Mg2N4SiSn [Pc, no. 7] was studied in PBEsol, where its VRH shear modulus G equals 76.56 GPa, its isotropic Young's modulus in the Voigt–Reuss–Hill (VRH) scheme equals 195.9 GPa, its highest Γ-point phonon frequency of the simulation cell equals 827.1 1/cm, its ν_VRH equals 0.280, its longitudinal wave velocity of the polycrystalline aggregate equals 7.661 km s⁻¹ and its isotropic aggregate VS equals 4.236 km s⁻¹.
Within SevenNet-0 (machine-learned potential), Bi2GaInO6 [R3, no. 146] is found to have a VRH shear modulus G of 43.36 GPa, an isotropic Young's modulus in the Voigt–Reuss–Hill (VRH) scheme of 117.6 GPa, a highest Γ-point phonon frequency of the simulation cell of 532.4 1/cm and an enthalpy of mixing ΔH_mix from the R32 end members BiInO3 and BiGaO3 of -0.393 meV/atom.
Within PET-OMat-S (machine-learned potential), Nb3CN2 [C2/m] is found to have a VRH shear modulus G of 130.7 GPa and an isotropic Young's modulus in the Voigt–Reuss–Hill (VRH) scheme of 339.6 GPa.
Within LDA, N5Sc3Y2 [Immm, no. 71] is found to have a VRH shear modulus G of 150.9 GPa, an isotropic Young's modulus in the Voigt–Reuss–Hill (VRH) scheme of 362.4 GPa and a ν_VRH of 0.201.
Within SevenNet-0 (machine-learned potential), HfWN2 [P-6] is found to have a VRH shear modulus G of 50.07 GPa, an isotropic Young's modulus in the Voigt–Reuss–Hill (VRH) scheme of 140.8 GPa, an elastic stiffness coefficient c11 of 271.0 GPa, an elastic stiffness coefficient c12 of 208.7 GPa, an elastic stiffness coefficient c13 of 219.0 GPa and an elastic stiffness coefficient c33 of 529.4 GPa.
AgAuCs2O2 [Fmmm, no. 69] was studied in SevenNet-l3i5 (machine-learned potential), where its VRH shear modulus G equals 8.61 GPa, its isotropic Young's modulus in the Voigt–Reuss–Hill (VRH) scheme equals 22.96 GPa, its highest Γ-point phonon frequency of the simulation cell equals 503.2 1/cm, its enthalpy of mixing ΔH_mix from the I4/mmm end members CsAuO and CsAgO equals -9.549 meV/atom, its ν_VRH equals 0.333 and its longitudinal wave velocity of the polycrystalline aggregate equals 2.430 km s⁻¹.
MoO9ReW [P2/m, no. 10] was studied in MACE-MPA-0 (machine-learned potential), where its VRH shear modulus G equals 92.78 GPa, its isotropic Young's modulus in the Voigt–Reuss–Hill (VRH) scheme equals 232.6 GPa and its highest Γ-point phonon frequency of the simulation cell equals 865.2 1/cm.
HfZrTiN3 [Imm2] was studied in PET-MAD-S 1.6 (machine-learned potential), where its VRH shear modulus G equals 136.3 GPa and its isotropic Young's modulus in the Voigt–Reuss–Hill (VRH) scheme equals 340.1 GPa.
IrCS4 [P21/c] was studied in SevenNet-l3i5 (machine-learned potential), where its VRH shear modulus G equals 22.59 GPa and its isotropic Young's modulus in the Voigt–Reuss–Hill (VRH) scheme equals 54.49 GPa.
HfS8Se4Sn4Zr [Cm, no. 8] was studied in PET-OMat-S+D3(BJ) (machine-learned potential), where its VRH shear modulus G equals 22.74 GPa, its isotropic Young's modulus in the Voigt–Reuss–Hill (VRH) scheme equals 57.34 GPa, its highest Γ-point phonon frequency of the simulation cell equals 346.4 1/cm, its enthalpy of mixing ΔH_mix from the P3m1 end members HfSn2S4Se2 and ZrSn2S4Se2 equals 0.118 meV/atom and its ν_VRH equals 0.261.
NbS3SeW [P3m1, no. 156] was studied in PBE+D3(BJ), where its VRH shear modulus G equals 36.66 GPa, its isotropic Young's modulus in the Voigt–Reuss–Hill (VRH) scheme equals 91.25 GPa, its elastic stiffness coefficient c11 equals 202.6 GPa, its elastic stiffness coefficient c12 equals 52.36 GPa, its elastic stiffness coefficient c13 equals 9.61 GPa and its elastic stiffness coefficient c33 equals 71.48 GPa.
AlAs2Ga2P [Pm, no. 6] was studied in PET-MAD-S 1.6 (machine-learned potential), where its VRH shear modulus G equals 42.67 GPa and its isotropic Young's modulus in the Voigt–Reuss–Hill (VRH) scheme equals 106.1 GPa.
Within EAM (force field), CoPdNi2 [C2/m] is found to have a VRH shear modulus G of 57.28 GPa, an isotropic Young's modulus in the Voigt–Reuss–Hill (VRH) scheme of 153.4 GPa, a ν_VRH of 0.339, a longitudinal wave velocity of the polycrystalline aggregate of 4.929 km s⁻¹, an isotropic aggregate VS of 2.433 km s⁻¹ and a Debye characteristic temperature from elastic data of 353.9 K.
Within GFN1-xTB (tight binding), zinc blende InP is found to have a VRH shear modulus G of 25.26 GPa, an isotropic Young's modulus in the Voigt–Reuss–Hill (VRH) scheme of 67.42 GPa, an elastic stiffness coefficient c11 of 90.65 GPa, an elastic stiffness coefficient c12 of 56.72 GPa, an elastic stiffness coefficient c44 of 32.97 GPa and a ν_VRH of 0.335. Measurements on InP (F-43m) find a shear modulus of 36.5 GPa (zincblende, isotropic polycrystal average), a Young's modulus of 86 GPa, a C11 of 101.1 GPa, a C12 of 57.6 GPa (cubic ZnS structure), a C44 of 45.6 GPa (298 K) and a Poisson's ratio of 0.292 (isotropic average of measured elastic constants).
Within MACE-MPA-0 (machine-learned potential), O8Pb5Sn [P4_22_12, no. 94] is found to have a VRH shear modulus G of 15.32 GPa, an isotropic Young's modulus in the Voigt–Reuss–Hill (VRH) scheme of 41.24 GPa, a highest Γ-point phonon frequency of the simulation cell of 542.8 1/cm, an enthalpy of mixing ΔH_mix from the P42/mbc end members Pb3O4 and Sn3O4 of -99.39 meV/atom and a ν_VRH of 0.346.
Within PET-OMAD-S (machine-learned potential), ordered Ta0.75Nb0.25C [Pm-3m, no. 221] is found to have a VRH shear modulus G of 148.9 GPa, an isotropic Young's modulus in the Voigt–Reuss–Hill (VRH) scheme of 383.1 GPa, a highest Γ-point phonon frequency of the simulation cell of 624.5 1/cm and an enthalpy of mixing ΔH_mix from the Fm-3m end members TaC and NbC of -2.994 meV/atom.